Computed values

tetragonal Cs2PdH4 (space group P4_2/mnm)
functional: r2SCAN+rVV10
E_f: -0.35 eV/atom

Li2ZnSiS4 (space group Pmn21)
functional: r²SCAN
theoretical E_g (direct): 3.41 eV

orthorhombic Cs2BeGeSe4 (space group Fddd)
functional: r2SCAN+rVV10
ΔE vs. competing phases: 7 meV/atom

orthorhombic K2Li3AlSe4 (space group C222)
functional: r²SCAN
volume: 23.9 Å³ per atom

tetragonal Ca3Ga4Ge (space group I4/mcm)
functional: r²SCAN
E_f: -0.42 eV/atom

tetragonal YBi2O4I (space group P4/mmm)
functional: r2SCAN+D4
volume: 18.3 Å³ per atom
observed: volume = 18.14 Å³/atom (diffraction)

La2MoO6 (space group I41/acd)
functional: r²SCAN
magnetic moment: 0.00 μB per atom

ZrCl2F (space group Cmcm)
functional: r2SCAN+D4, from the optical spectrum
Drude plasma frequency: 2.52 eV

Cs2SBr4 (space group P4/mmm)
functional: HSE06
theoretical E_g (direct): 2.83 eV

tetragonal Fe8N (space group I4/mmm)
functional: r²SCAN
E_f: -0.06 eV/atom
observed: Fe8N (phase not stated): formation enthalpy = -11.286 kJ/mol (298 K)

cubic LaNiGe (space group P2_13)
functional: PBEsol, at 300 K with vibrations
V(300 K) from PBEsol including phonons: 20.63 Å³ per atom

YP12I3 (space group P21/m)
functional: r2SCAN+rVV10
volume: 24.3 Å³ per atom

monoclinic LiMg2TcN4 (space group Pc)
functional: r2SCAN with independent particles and HSE06's gap, at long wavelengths
IPA birefringence Δn(0) in the static limit: 0.040
static refractive index in the independent-particle approximation: 2.42

rhombohedral SrCu4As2 (space group R-3m)
functional: r2SCAN, from the optical spectrum
Drude plasma frequency: 2.89 eV

monoclinic AgAuTe4 (space group P2/c)
functional: r2SCAN+rVV10
D_calc: 7.96 g cm⁻³
ΔE vs. competing phases: -20 meV/atom
cohesive energy: 2.91 eV/atom
density of states at the Fermi level: 0.04 per eV per atom
observed: density = 8.161 g/cm³ (sylvanite)

rhombohedral K2ThAs2O6 (space group R-3m)
functional: r2SCANh
volume: 17.2 Å³ per atom

tetragonal Cd4P5I (space group I-4)
functional: r²SCAN
D_calc: 4.85 g cm⁻³
ΔE vs. competing phases: 62 meV/atom
cohesive energy: 2.47 eV/atom

KAgF4 (space group C2/m)
functional: r²SCAN
D_calc: 3.65 g cm⁻³
ΔE vs. competing phases: 18 meV/atom
cohesive energy: 3.11 eV/atom
observed: KAgF4 (KBrF4 type, I4/mcm): density = 3.81 g/cm³ (powder, X-ray density)

cubic cesium hexachloroselenate (Cs2SeCl6) (space group Fm-3m)
functional: LDA
1/α at 30.4 nm (TDDFT): 166.5 nm
1/α at 58.4 nm (TDDFT): 10.3 nm
TDDFT reflectance at 30.4 nm: 0.40 %
TDDFT reflectance at 58.4 nm: 14.1 %
1/e absorption depth at 30.4 nm normalised to that at 58.4 nm: 16.2

tetragonal PdAu2Cd (space group P4/mmm)
functional: LDA
volume: 16.2 Å³ per atom

monoclinic LaThB2N2 (space group P2_1/m)
functional: r²SCAN
D_calc: 8.42 g cm⁻³
ΔE vs. competing phases: 25 meV/atom
cohesive energy: 6.61 eV/atom
density of states at the Fermi level: 0.18 per eV per atom

orthorhombic CsInSCl2 (space group Pnma)
functional: r2SCAN+rVV10
volume: 30.8 Å³ per atom

trigonal Pd3IrTe4 (space group P-3m1), wavelength: 633, thickness: 10
functional: r²SCAN
CIE 1976 colour parameter b*: 8
C*_ab: 8
flat-surface solar absorptance: 33 %
daylight transmittance at a film thickness of 10 nm: 34 %
hyperbolic window width ΔE: 0.00 eV
reflectivity difference ΔR between polarisations at λ = 633 nm: 7 points

monoclinic ZrTiSe4 (space group P2/m)
functional: r2SCAN+rVV10
volume: 23.9 Å³ per atom
observed: volume = 23.13 Å³/atom (diffraction)